matlockite-type strontium fluoride chloride (P4/nmm, no. 129)
functional: HSE06 hybrid DFT
high-frequency relative permittivity: 2.72
optical refractive index: 1.65
birefringence Δn: 0.019
sub-bandgap reflectance: 0.060
α_el: 5.15 Å³ per formula unit
observed: electronic permittivity 2.645 (along c), refractive index 1.63 (at 589 nm, along c, grain immersion in white light)

K₆MgO₄ (P6₃mc, no. 186)
functional: r2SCAN meta-GGA
high-frequency relative permittivity: 2.93
ε_ion: 5.66
optical refractive index: 1.71
birefringence Δn: 0.012
sub-bandgap reflectance: 0.069
α_el: 19.0 Å³ per formula unit

barium hydride nitride (R3̄m, no. 166)
functional: HSE06 hybrid DFT
high-frequency relative permittivity: 5.37
optical refractive index: 2.32
birefringence Δn: 0.128
sub-bandgap reflectance: 0.158
α_el: 13.6 Å³ per formula unit

GdYO₃ (Pnma, no. 62)
functional: r2SCAN and HSE06
remark: has imaginary modes
high-frequency relative permittivity: 3.95
optical refractive index: 1.99
birefringence Δn: 0.060
sub-bandgap reflectance: 0.109
α_el: 8.50 Å³ per formula unit
wavenumber of the highest-lying longitudinal polar phonon: 659 cm⁻¹

jarlite-type Na₂Sr₇Al₆F₃₄
functional: HSE06 hybrid DFT
high-frequency relative permittivity: 2.04
optical refractive index: 1.43
birefringence Δn: 0.007
sub-bandgap reflectance: 0.031
α_el: 37.8 Å³ per formula unit

α-manganese(II) orthosilicate
functional: HSE06 hybrid DFT
high-frequency relative permittivity: 3.25
optical refractive index: 1.80
birefringence Δn: 0.041
sub-bandgap reflectance: 0.082
α_el: 8.32 Å³ per formula unit
observed: refractive index 1.807 (tephroite, natural mineral), size of the birefringence 0.0423 (at 589 nm, immersion)

KSmP₄O₁₂ (C2/c, no. 15)
functional: r2SCAN meta-GGA
high-frequency relative permittivity: 2.59
optical refractive index: 1.61
birefringence Δn: 0.010
sub-bandgap reflectance: 0.055
α_el: 19.9 Å³ per formula unit
wavenumber of the highest-lying longitudinal polar phonon: 1353 cm⁻¹

Cr₂UO₆ (P3̄1m, no. 162)
functional: HSE06 hybrid DFT
high-frequency relative permittivity: 5.87
optical refractive index: 2.42
birefringence Δn: 0.069
sub-bandgap reflectance: 0.173
α_el: 14.8 Å³ per formula unit

Ba2YTaO6 (Fm-3m)
functional: r2SCAN meta-GGA
remark: has imaginary modes
high-frequency relative permittivity: 4.26
optical refractive index: 2.06
birefringence Δn: 0.000
sub-bandgap reflectance: 0.120
α_el: 18.8 Å³ per formula unit
wavenumber of the highest-lying longitudinal polar phonon: 699 cm⁻¹

AgPdGaO₄ (Imma, no. 74)
functional: r2SCAN meta-GGA
high-frequency relative permittivity: 9.47
ε_ion: 5.29
optical refractive index: 3.08
birefringence Δn: 0.332
sub-bandgap reflectance: 0.260
α_el: 14.7 Å³ per formula unit

K2UF6 (P-62m)
functional: HSE06 hybrid DFT
high-frequency relative permittivity: 2.28
optical refractive index: 1.51
birefringence Δn: 0.054
sub-bandgap reflectance: 0.041
α_el: 9.87 Å³ per formula unit
observed: K2UF6 (phase not stated): refractive index 1.512 (at 589 nm, greatest principal value)

RbSbBrF₃ (P1̄, no. 2)
functional: r2SCAN meta-GGA
high-frequency relative permittivity: 2.84
ε_ion: 4.66
optical refractive index: 1.69
birefringence Δn: 0.162
sub-bandgap reflectance: 0.065
α_el: 12.3 Å³ per formula unit

AgIrF₇ (Pnma, no. 62)
functional: HSE06 hybrid DFT
high-frequency relative permittivity: 3.18
optical refractive index: 1.78
birefringence Δn: 0.338
sub-bandgap reflectance: 0.079
α_el: 14.6 Å³ per formula unit

strontium iron niobate (P2₁/c, no. 14)
functional: r2SCAN+U and HSE06
high-frequency relative permittivity: 4.76
ε_ion: 41.6
optical refractive index: 2.18
birefringence Δn: 0.009
sub-bandgap reflectance: 0.138
α_el: 16.6 Å³ per formula unit

LaAu₃F₁₂ (R3̄c, no. 167)
functional: HSE06 hybrid DFT
high-frequency relative permittivity: 2.47
optical refractive index: 1.57
birefringence Δn: 0.120
sub-bandgap reflectance: 0.049
α_el: 20.9 Å³ per formula unit

CaNiPtO₄ (Imma, no. 74)
functional: HSE06 hybrid DFT
high-frequency relative permittivity: 4.44
optical refractive index: 2.11
birefringence Δn: 0.349
sub-bandgap reflectance: 0.127
α_el: 11.1 Å³ per formula unit

Ca₂CuRh₃O₈ (Cm, no. 8)
functional: HSE06 hybrid DFT
high-frequency relative permittivity: 7.47
optical refractive index: 2.73
birefringence Δn: 1.374
sub-bandgap reflectance: 0.216
α_el: 28.9 Å³ per formula unit

KYbP₂O₇ (P2₁/c, no. 14)
functional: HSE06 hybrid DFT
high-frequency relative permittivity: 2.40
optical refractive index: 1.55
birefringence Δn: 0.023
sub-bandgap reflectance: 0.046
α_el: 12.8 Å³ per formula unit

Ba₂ScAlTe₅ (Cmc2₁, no. 36)
functional: r2SCAN and r2SCAN+rVV10
high-frequency relative permittivity: 7.19
ε_ion: 6.97
optical refractive index: 2.68
birefringence Δn: 0.140
sub-bandgap reflectance: 0.209
α_el: 49.7 Å³ per formula unit

K₂Ca₄USi₄O₁₆ (P1̄, no. 2)
functional: r2SCAN meta-GGA
high-frequency relative permittivity: 2.85
ε_ion: 5.93
optical refractive index: 1.69
birefringence Δn: 0.057
sub-bandgap reflectance: 0.066
α_el: 35.7 Å³ per formula unit

Mg₂ZrSnO₆ (R3, no. 146)
functional: HSE06 hybrid DFT
high-frequency relative permittivity: 3.68
optical refractive index: 1.92
birefringence Δn: 0.020
sub-bandgap reflectance: 0.099
α_el: 12.8 Å³ per formula unit

BiCr(PO₄)₂ (P3̄m1, no. 164)
functional: r2SCAN+U and HSE06
remark: has imaginary modes
high-frequency relative permittivity: 3.66
optical refractive index: 1.91
birefringence Δn: 0.004
sub-bandgap reflectance: 0.098
α_el: 16.6 Å³ per formula unit
wavenumber of the highest-lying longitudinal polar phonon: 1170 cm⁻¹

BaAlSiH (P3m1, no. 156)
functional: HSE06 hybrid DFT
high-frequency relative permittivity: 11.5
optical refractive index: 3.39
birefringence Δn: 0.357
sub-bandgap reflectance: 0.296
α_el: 15.8 Å³ per formula unit

InTeSe (P2₁/c, no. 14)
functional: r2SCAN and r2SCAN+rVV10
high-frequency relative permittivity: 12.7
ε_ion: 9.34
optical refractive index: 3.56
birefringence Δn: 1.228
sub-bandgap reflectance: 0.315
α_el: 17.5 Å³ per formula unit

NiGeTeO₆ (P3̄1c, no. 163)
functional: r2SCAN+U and HSE06
high-frequency relative permittivity: 3.84
ε_ion: 5.70
optical refractive index: 1.96
birefringence Δn: 0.144
sub-bandgap reflectance: 0.105
α_el: 11.1 Å³ per formula unit

potassium tetrabromoplatinate (P4/mmm, no. 123)
functional: HSE06 hybrid DFT
high-frequency relative permittivity: 2.95
optical refractive index: 1.72
birefringence Δn: 0.183
sub-bandgap reflectance: 0.070
α_el: 21.4 Å³ per formula unit

MnSnGeO5 (C2/c)
functional: HSE06 hybrid DFT
high-frequency relative permittivity: 3.57
optical refractive index: 1.89
birefringence Δn: 0.060
sub-bandgap reflectance: 0.095
α_el: 10.8 Å³ per formula unit

ZrVO₄ (C2/m, no. 12)
functional: r2SCAN+U and HSE06
high-frequency relative permittivity: 4.30
ε_ion: 11.4
optical refractive index: 2.07
birefringence Δn: 0.096
sub-bandgap reflectance: 0.122
α_el: 9.86 Å³ per formula unit

BaTb₂ZnO₅ (Pnma, no. 62)
functional: HSE06 hybrid DFT
high-frequency relative permittivity: 4.03
optical refractive index: 2.01
birefringence Δn: 0.019
sub-bandgap reflectance: 0.112
α_el: 15.1 Å³ per formula unit

B₂AsP (I4̄2d, no. 122)
functional: r2SCAN meta-GGA
high-frequency relative permittivity: 9.12
ε_ion: 0.08
optical refractive index: 3.02
birefringence Δn: 0.006
sub-bandgap reflectance: 0.253
α_el: 8.80 Å³ per formula unit

orthorhombic indium(III) tungstate
functional: r2SCAN meta-GGA
high-frequency relative permittivity: 2.80
ε_ion: 2.85
optical refractive index: 1.67
birefringence Δn: 0.023
sub-bandgap reflectance: 0.063
α_el: 28.5 Å³ per formula unit

K₃Cu₃P₂ (R3̄m, no. 166)
functional: HSE06 hybrid DFT
high-frequency relative permittivity: 5.87
optical refractive index: 2.42
birefringence Δn: 0.315
sub-bandgap reflectance: 0.173
α_el: 27.4 Å³ per formula unit